Q: What does PBEsol give for a 2D sheet of Ga6SSeTe4?
A: The calculated band-gap energy is 1.62 eV.

Task: estimate the PBEsol result for a sheet of InNbP2Br2.
Answer: calculated band-gap energy 0.42 eV

Task: estimate the PBEsol result for GeN4Si2 (Cc).
Answer: calculated band-gap energy 3.39 eV

Q: What does HSE06@PBE give for MoS4W (Pmmn)?
A: The calculated band-gap energy is 1.30 eV.
Measurements on MoS4W (alloy, P63/mmc) find a band gap of 1.4 eV (photoluminescence at ambient conditions).

Q: What does RPBE give for SnGeSi10 (Pm)?
A: The calculated band-gap energy is 0.27 eV.

Q: What does PBEsol give for a (11-20)-oriented film of BiTe2Tl (around 11 Å in thickness)?
A: The calculated band-gap energy is 0.00 eV.

Task: estimate the PBE result for FLi (Pm-3m).
Answer: calculated band-gap energy 7.56 eV
As measured, FLi (rock salt, Fm-3m) has a band gap of 13.7 eV (mostly low-temperature values).

Task: estimate the HSE06 result for CsRbNi2Cl6 (P-6m2).
Answer: calculated band-gap energy 4.20 eV

Q: What does HSE06@PBE give for the (11-20) surface of wurtzite SnC (P63mc) (5.3 Å film, hydrogen-capped)?
A: The calculated band-gap energy is 3.83 eV.

Task: estimate the r2SCAN result for a (10-10)-oriented film of CNb2 (approximately 8 Å thick, with Ta on the outermost Nb sites).
Answer: calculated band-gap energy 0.00 eV

Q: What does r²SCAN+rVV10 give for CdClHO(11-20) (P63mc) (5.5 Å slab)?
A: The calculated band-gap energy is 3.45 eV.

Q: What does HSE06@PBE give for CdYO2Br (P21/m)?
A: The calculated band-gap energy is 3.81 eV.